[r2SCAN] PbSi5 [Fmm2]: cell volume per atom = 24.1 Å3/atom
[rev-vdW-DF2] rhombohedral MoS₂ [R3̄m]: cell volume per atom = 17.9 Å3/atom; vs measured: MoS2 (R3m): volume 17.61 Å³/atom (diffraction)